DFT results

Crystal  Symmetry  Case  Theory  Remark  Result  experiment
orthorhombic Ag1 K3 O2 Rb2 Te1  Pmm2  -  DFT (PBEsol)  -  calculated band-gap energy 1.45 eV  -
monoclinic Br3 Cl1 Ge2 Y4  Cm  -  r²SCAN+D3(BJ)  -  directionally averaged hole effective mass (harmonic mean) 0.568 mₑ; highest phonon frequency at q = 0 for the cell used in the calculation 231.0 1/cm; mixing energy relative to Y₂GeCl₂ and Y₂GeBr₂ in the P3̄m1 structure 1.270 meV/atom  -
cubic Mg4 Se3 Te1  Pm3̄m  biaxially strained by -2% in the (111) plane  DFT (PBEsol)  -  frequency of the lowest Γ-point optical mode (negative values denote imaginary frequencies) 49.65 1/cm  -
cubic Mo1 S1 Te1  F4̄3m  -  mBEEF  -  atomic volume 22.6 Å^3/atom  -
monoclinic S2 Se4 V2 Zr1  C2/m  -  hybrid DFT (HSE06)  -  density of electronic states g(E) within roughly 0.2 eV on either side of the Fermi level 0.169 states/eV per atom; spin polarisation in the vicinity of the Fermi level 54.93 %; highest spin moment of any atom 1.288 Bohr magnetons  -
monoclinic Cd3 Se3 Te1 Zn1  Cm  P = 4.5 GPa  hybrid DFT (HSE06)  -  length of lattice vector a 15.70 Å; unit-cell parameter b 4.210 Å; lattice parameter c 7.324 Å; ρ 5.945 g/cc; average nearest-neighbor distance ⟨dNN⟩ 2.533 Å; shortest Se–neighbor distance in the first coordination shell 2.435 Å  -
tetragonal Al1 Cs2 H5  P4/mmm  -  SevenNet-0 (machine-learned potential)  -  bulk modulus B0 15 GPa  -
In2Al5Sb7  R3m  -  DFT (PBEsol)  -  ρ 4.706 g/cc; average nearest-neighbor distance ⟨dNN⟩ 2.689 Å; length of lattice vector a 4.427 Å; lattice parameter c 75.88 Å; mean distance between the aluminum site and the 4 closest atoms 2.687 Å  -
orthorhombic Ni1 Pt1 W2  Pmm2  -  DFT (PBEsol)  -  atomic volume 14.1 Å^3/atom  -
orthorhombic cobalt diboride (CoB₂)  Pmmn  -  PET-OMat-S (machine-learned potential)  without LO-TO splitting  highest Γ-point phonon frequency 794 1/cm  -
orthorhombic Mo1 Si1 V1  Ima2  in the unit cell of TiMoSi  DFT (r2SCAN)  -  EPC constant λ 0.782; electron MFP at room temperature 1.853 nm  -
MgZrCuAg  F-43m  -  DFT (PBEsol)  -  ΔEf -0.15 eV atom⁻¹  -
tetragonal Ir1 Mo2 Ni1  P4/mmm  -  r²SCAN+rVV10  -  basal-plane resistivity scaling figure of merit (ρ0λ) 7.915 10⁻¹⁶ Ω m²; c-axis resistivity scaling figure of merit (ρ0λ) 12.07 10⁻¹⁶ Ω m²  -
wolframite indium niobate  -  -  CHGNet 0.3.0 (machine-learned potential)  without LO-TO splitting  highest Γ-point phonon frequency 710 1/cm  highest zone-centre phonon 817 cm⁻¹ (powder, Raman spectroscopy)
MnTe  P42/mnm  -  DFT (r2SCAN)  not the ground state  ρ 4.470 g/cc; average nearest-neighbor distance ⟨dNN⟩ 2.745 Å; length of lattice vector a 7.691 Å; lattice parameter c 4.585 Å; mean distance between the manganese site and the 4 closest atoms 2.764 Å  MnTe (hexagonal, P63/mmc): density 6 g/cm³ (298 K)
NiPd3Si8  Pm-3m  -  hybrid DFT (HSE06)  doubtful: it includes the strain energy of another functional's geometry  ΔEf -0.24 eV atom⁻¹  -